Computed values

At the WC level, Sr<sub>4</sub>Ni<sub>4</sub>Sb<sub>3</sub>AsN<sub>2</sub> (No. 1) (remark: doubtful: it includes the strain energy of another functional's geometry) shows an energy of mixing from Sr2Ni2As2N and Sr2Ni2Sb2N in the C2/m structure of 10.62 meV/atom.
According to EAM (force field), NiPtAl (Pnma) (remark: doubtful: it relaxed to a cell whose proportions differ from the given one's by over 8%) has a shear modulus (Hill average) of 46.76 GPa, a Young's modulus (Hill average) of 128.1 GPa, a highest zone-centre vibration of the computed cell of 313.5 cm⁻¹, an energy of mixing from Ni2Al and Pt2Al in the Pnma structure of -59.10 meV/atom, a Poisson's ratio (Hill average) of 0.369 and a longitudinal speed of sound in a polycrystal of 4.457 km/s.
According to DFT-r2SCAN, a (10-10) slab of YPdZn (No. 189) (18.7 Å thick) has a surface energy of 1.42 J/m².
According to DFT-HSE06, a (11-20) slab of CsCrTe<sub>2</sub> (No. 166) (8.3 Å thick) has an ionization potential of 3.76 eV.
According to DFT-r2SCAN, a (100) slab of HfTiCu<sub>3</sub> (No. 129) (4.8 Å thick) has a work function of 3.98 eV.
At the r2SCAN+D3(BJ) level, a sheet of TiS2I2 (P-1) (1 layer) shows an ionization potential of 6.07 eV.
At the DFT-r2SCAN level, a (100) slab of BaZnGe<sub>3</sub> (No. 107) (4.7 Å thick) shows a mean distance to the nearest neighbour of 2.754 Å, a distance between the film's outermost nuclei of 2.611 Å and a shortest distance between two atoms of 2.558 Å.
At the DFT-r2SCAN level, the (10-10) facet of trigonal Li3PrSb2 (P-3m1, #164) (7.9 Å thick film) shows a work function of 3.81 eV.
According to DFT-r2SCAN, Y<sub>3</sub>GeTe<sub>2</sub> (No. 12) has a density of states within about 0.4 eV of the Fermi level of 0.322 states/eV per atom.
According to DFT-HSE06, Sn<sub>Ga</sub> in Hf<sub>4</sub>FeGa (No. 124) (1 out of 4) has a substitution energy of 0.09 eV.
At the DFT-HSE06 level, the (110) surface of Sc4Ru3Si (P4/mmm) (11.4 Å film) shows a theoretical band gap of 0.00 eV.
At the DFT-HSE06 level, Ag substituting for Pb (site 2 of 3) in Pb6CdTe7 (I4/mmm) (1 in 12) (remark: doubtful: it includes the strain energy of another functional's geometry) shows a substitution energy of 1.49 eV.
According to DFT-r2SCAN, In<sub>Zr</sub> (6-fold site) in Zr<sub>3</sub>AlC<sub>2</sub> MAX phase (1 out of 18) has a density of states within about 0.4 eV of the Fermi level of 0.283 states/eV per atom.
At the DFT-r2SCAN level, Sb<sub>Ga</sub>[0] (site 3 of 3) in In<sub>3</sub>Ga<sub>3</sub>As<sub>4</sub>Sb<sub>2</sub> (No. 25) (24-atom host supercell, chemical potentials taken from the elemental phases) shows a formation energy of 2.00 eV.
According to DFT-PBEsol, a film with its surfaces parallel to the (001) planes of Ti<sub>2</sub>TaNb<sub>8</sub> (film thickness ~12 Å, plane indexed on the ordered lattice, V replacing the outermost Nb atoms) has a mean distance to the nearest neighbour of 2.662 Å, a height between the outermost atoms of 10.88 Å and a distance from a replaced site to the nearest atom of the rest of the film of 2.466 Å.
At the DFT-HSE06 level, a film with its surfaces parallel to the (100) planes of CdCoOS (film thickness ~11 Å, plane indexed on the ordered lattice, Pb replacing the outermost Cd atoms) (remark: doubtful: the cells may differ in a second way, such as a distortion that only some of them made, so their differences needn't come from the stated change) shows a largest spin moment on one atom of 2.544 μB.
At the DFT-PBEsol level, Ga<sub>2</sub>AlBAs<sub>4</sub> (No. 8) shows a bulk modulus of 81 GPa.
According to AM05, Ba8Sr6Ir (R-3) has a density of states within about 0.4 eV of the Fermi level of 1.338 states/eV per atom.
At the TM level, a two-dimensional (2D) nanosheet of TiSnSe<sub>4</sub> (No. 12) (1 ML) (remark: doubtful: it includes the strain energy of another functional's geometry) shows a formation energy of -0.69 eV per atom.
At the DFT-HSE06 level, Au substituting for Hg in Ag2HgSnSSe3 (Cm) (1 in 4) (remark: doubtful: it includes the strain energy of another functional's geometry) shows a substitution energy of 1.40 eV.
At the DFT-HSE06 level, As substituting for Ga in V2GaC (P63/mmc) (1 in 8) shows a density of states within about 0.4 eV of the Fermi level of 0.390 states/eV per atom.
According to r2SCAN-L, a (110) slab of In<sub>2</sub>GaAs<sub>3</sub> (No. 20) (5.7 Å thick) has a theoretical band gap of 0.63 eV.
At the DFT (LDA) level, a (001) film of Ta4Mo (about 8 Å thick ({100} on the underlying cubic axes), with V for the outermost Ta) shows a theoretical band gap of 0.00 eV.
At the DFT (LDA) level, V<sub>Au</sub>[0] in IrAu<sub>2</sub>Zn<sub>5</sub> (No. 12) (32-atom simulation cell) shows a density of states within about 0.4 eV of the Fermi level of 0.295 states/eV per atom.
At the DFT-r2SCAN level, a neutral Al vacancy (12-fold site) in Ti2Co3Al3 (P4mm) (32-atom cell, from the pure elements) shows a formation energy of 2.23 eV.
According to DFT-PBEsol, a (110) slab of Co<sub>2</sub>NiCu<sub>2</sub> (No. 107) (5.2 Å thick) has a density of states within about 0.2 eV of the Fermi level of 1.284 states/eV per atom, a spin polarisation near the Fermi level of -73.67 % and a largest spin moment on one atom of 1.891 μB.
When LaNbO4 (monoclinic fergusonite, C2/c) is measured, the band gap is 4.35 eV (powder, UV-vis diffuse reflectance). At the DD-r2SCANH level, LaNbO4 (I41/a) shows a theoretical widest gap near the Fermi level of 6.846 eV and a theoretical gap between filled and empty levels of 6.846 eV.
At the DFT-r2SCAN level, a (100) slab of ordered GaAs<sub>0.5</sub>Sb<sub>0.5</sub> (No. 4) (7.6 Å thick) shows an ionization potential of 4.45 eV.
At the r2SCAN+SOC level, a (110) slab of CuBiSF<sub>2</sub> (No. 63) (11.0 Å thick) shows a theoretical smallest direct gap of 2.144 eV.
According to SevenNet-l3i5 (machine-learned potential), Br<sub>Se</sub> (next to 3 Cr and 1 In) in InCr<sub>4</sub>CoSe<sub>8</sub> (No. 119) (1 out of 16) has a substitution energy of 0.22 eV.
At the DFT-PBEsol level, the (001) surface of Li2AuSn2 (I41/amd) (9.8 Å film) shows a work function of 3.91 eV.
According to DFT-PBEsol, the (100) surface of Gd2B3C2 (Cmmm) (8.5 Å film) has a surface energy of 1.78 J/m².